Computed values

At the PBE+D3 level, hexagonal InGaSe$_2$ (P6$_3$mc) (remark: doubtful: it includes the strain energy of another functional's geometry) shows a formation energy of -0.5 eV per atom.

At the DFT-PBEsol level, orthorhombic InGa$_2$Al$_2$P$_5$ (Imm2) shows a bulk modulus of 82 GPa.

At the PBE+D3(BJ) level, a sheet of ZrTiP2Cl2 (Pmm2) (2 layers) shows a cleavage energy of 0.3 J/m².

At the DFT-PBE level, the (101) surface of defect stannite ZnIn2Se4 (I-42m) (10.5 Å film) shows an electron affinity of 4.7 eV.

In the lab, Sn3N4 (Fd-3m) shows an ionisation energy of 5.9 eV (film). According to DFT-PBEsol, the (0001) surface of beta-Sn3N4 (P63/m) (8.6 Å film) has an ionization energy of 5.8 eV.

At the DFT (LDA) level, the (001) surface of scheelite-type NaO4I (I41/a) (11.4 Å film) shows an electron affinity of 6.5 eV.

At the DFT-PBE level, the rhombohedral AuCu$_3$OS (11$\bar{2}$0) surface (R3m) (slab thickness = 6.6 Å) shows a surface energy of 0.4 J/m².

In the lab, AlAs (F-43m) shows an electron affinity of 3.5 eV (approximate value). According to PBE0@PBE, the wurtzite aluminium arsenide (11$\bar{2}$0) surface (P6$_3$mc) (slab thickness = 10.0 Å) has an electron affinity of 3.4 eV.

According to DFT-PBE, the (111) surface of NaTl-type LiZn (Fd-3m) (10.5 Å film) has a density of states within about 0.2 eV of the Fermi level of 0.497 states/eV per atom.

According to DFT-r2SCAN, the tetragonal AgFeAs (001) surface (P4/nmm) (slab thickness = 18.0 Å) (remark: doubtful) has a computed band gap of 0.0 eV.

According to DFT-PBE, Hf$_{Zr}$ in tetragonal ZrNbC$_2$ (P4/mmm) (1/8 substitution) (remark: doubtful) has a substitution energy of -0.2 eV.

As measured, Al2O3 (R-3c) has a formation enthalpy of -1675 kJ/mol (298.15 K). According to DFT-PBE, alpha-aluminum(III) oxide has a formation energy of -3.0 eV per atom.

At the PBE+D3(BJ) level, monoclinic HfZrS$_3$Te (Cm) shows a formation energy of -1.5 eV per atom.

According to DFT-PBEsol, monoclinic Ti$_7$NbN$_8$ (C2/m) has a lattice constant a of 19.63 Å, a lattice constant b of 2.985 Å and a lattice constant c of 5.179 Å.

At the DFT-PBE level, the monoclinic NbWSi$_4$ (100) surface (C2/m) (slab thickness = 4.0 Å) shows a work function of 4.4 eV.

According to PW91, Ge$_{Si}^{×}$ (site 9 of 9) in triclinic Si$_9$Ge$_3$N$_{16}$ (P1) (pure-element reservoirs, 28-atom supercell) (remark: doubtful: it includes the strain energy of another functional's geometry) has a formation energy of 2.9 eV.

According to DFT (LDA), the L12 MnNi$_3$ (111) surface (Pm$\bar{3}$m) (slab thickness = 6.2 Å) has a magnetic moment of 1.4 μB per atom.

At the DFT-PBE level, O$_{N}$ (site 3 of 3) in rhombohedral HfZr$_4$N$_5$ (R$\bar{3}$m) (O doping level: 20%) shows a density of states within about 0.4 eV of the Fermi level of 0.349 states/eV per atom.

According to PBEsol+D3(BJ), Al$_{P}^{×}$ in rhombohedral Al$_2$PAs (R3m) (biaxial ε$_∥$ = +4.5% in (0001) ({111} in cubic indices), 28 atoms/cell, μ$_i$ from the pure elements) (remark: doubtful: it includes the strain energy of another functional's geometry) has a formation energy of 3.4 eV.

According to DFT-PBEsol, the rhombohedral LiAg (10$\bar{1}$0) surface (R$\bar{3}$m) (slab thickness = 5.1 Å) (remark: doubtful: it includes the strain energy of another functional's geometry) has a surface energy of 0.9 J/m².

According to DFT-PBE, monoclinic SnGe$_2$N$_4$ (P2$_1$/m) (remark: doubtful) has a hole mass (harmonic mean over directions) of 6.512 m_e.

At the PBEsol+D3 level, a 2D slab of monoclinic SnSSe (P2/m) (N = 2 layers) shows a computed smallest direct gap of 0.969 eV.

At the PET-OMat-S (machine-learned potential) level, H$_{i}^{×}$ in hcp hafnium metal (P6$_3$/mmc) (pure-element reservoirs, 36-atom supercell) shows a formation energy of -0.5 eV.

According to DFT-PBE, tetragonal Fe$_2$PtNi$_9$ (P4/mmm) has a lattice constant a of 3.586 Å, a lattice constant c of 10.71 Å, a density of 10.06 g/cm³, a mean distance to the nearest neighbour of 2.495 Å and a mean distance from Fe to its 12 nearest neighbours of 2.509 Å.